Simulation summary

[r²SCAN] SrCaN4 in C2, No. 5, P = 8 GPa: density of states within about 0.2 eV of the Fermi level = 0.395 states/eV per atom
[LDA (VWN)] LaSH in P-6m2, No. 187: calculated smallest direct gap = 2.233 eV
[GGA-PBEsol] PbZn3SSe3 in Pmm2, No. 25, +1.5% uniaxial deformation along [010], cell otherwise fixed (remark: doubtful): hole mass (harmonic mean over directions) = 0.704 m_e
[PET-OMAD-S (machine-learned potential)] Cd2PtSSe2 in P-3m1: lowest optical phonon at the zone centre (negative if imaginary) = 55.70 cm⁻¹
[HSE06] AgCdAlTe3 in Cm, No. 8 (remark: doubtful): hole mass (harmonic mean over directions) = 0.625 m_e
[vdW-DF2] germanium tetrafluoride in Fdd2, No. 43: volume = 16.5 Å³/atom; vs experiment: GeF4 (I-43m): volume = 16.50 Å³/atom (diffraction)
[vdW-DF3-opt2] rhombohedral selenium in R-3, No. 148, P = 4.5 GPa: calculated smallest direct gap = 0.661 eV; vs experiment: Se (P3221) at ambient pressure: smallest direct gap = 1.95 eV (at an unstated temperature)
[GGA-PBEsol] Ti3V3MoFe in R-3: volume = 14.0 Å³/atom
[HSE06] RaSb2O6 in P-31m, No. 162, +1.5% isotropic strain within the (0001) plane: calculated band gap = 4.30 eV
[PBEsol+DMFT] CrSn in P2_12_12_1, No. 19: largest lasting moment of a d shell in the paramagnet = 3.925 μB, largest instantaneous moment of a d shell = 4.082 μB
[HSE06] Al4GeO4 in Cmc21: volume = 15.6 Å³/atom
[PET-OMAD-S (machine-learned potential)] Nb2WMo4 in Fmm2, +1.2% uniaxial strain along [010]: volume = 16.0 Å³/atom
[GAM] Ba4Ag8SnBiAs6 in I-42m, No. 121: density of states within about 0.4 eV of the Fermi level = 0.352 states/eV per atom
[r2SCAN+rVV10] tin monosulfide in Pmn2_1, No. 31 (remark: doubtful: it relaxed to a cell whose proportions differ from the given one's by over 8%): energy relative to the P4/nmm structure = -84.07 meV/atom
[r²SCAN] FeCo3Ag in Cmcm, No. 63, lattice fixed to that of FePd3Ag: density of states within about 0.2 eV of the Fermi level = 0.574 states/eV per atom, spin polarisation near the Fermi level = -53.73 %, largest spin moment on one atom = 3.146 μB
[GGA-PBEsol] Fe4CuAl5 in P4/mmm, No. 123: formation energy = -0.35 eV/atom
[GGA-PBEsol] Pd8In2SnPbSb4 in Cmmm, No. 65: volume = 20.0 Å³/atom
[rev-vdW-DF2] copper(I) hexafluoroantimonate in R-3, No. 148: formation energy = -2.07 eV/atom
[v2-sregTM] aluminum tetraoxycarbide in Cmc2_1, No. 36, +1% uniaxial deformation along [100], cell otherwise fixed: onset of strong absorption (10 per μm) = 5.157 eV, reflectance at 589 nm = 9.383 %, refractive index at 589 nm = 1.883, extinction coefficient at 589 nm = 0.000, refractive index at 193 nm = 2.361, extinction coefficient at 193 nm = 0.804; vs experiment: unstrained Al4CO4 (orthorhombic): refractive index = 2.01 (at 589 nm, greatest principal value)
[HSE06] Sr2LiO2I in R-3m: calculated smallest direct gap = 3.375 eV
[r²SCAN] Ta2GaC MAX phase, -2% isotropic strain within the (0001) plane: lattice constant a = 3.046 Å, lattice constant c = 13.83 Å, density = 13.26 g/cm³, mean distance to the nearest neighbour = 2.327 Å, shortest distance from C to its first shell of neighbours = 2.166 Å, longest distance from C to its first shell of neighbours = 2.166 Å; vs experiment: unstrained Ta2GaC (P63/mmc): a = 3.104, c = 13.57 Å (cell quoted from ICSD 617926), density = 13.01 g/cm³ (X-ray diffraction)
[SevenNet-l3i5 (machine-learned potential)] MnRh4Au in P-1, No. 2: formation energy = 0.00 eV/atom
[GGA-PBEsol] FePt2Ge in Fm-3m: formation energy = -0.10 eV/atom
[GGA-PBEsol] CuSnZn2O4 in Pmm2, No. 25: volume = 13.7 Å³/atom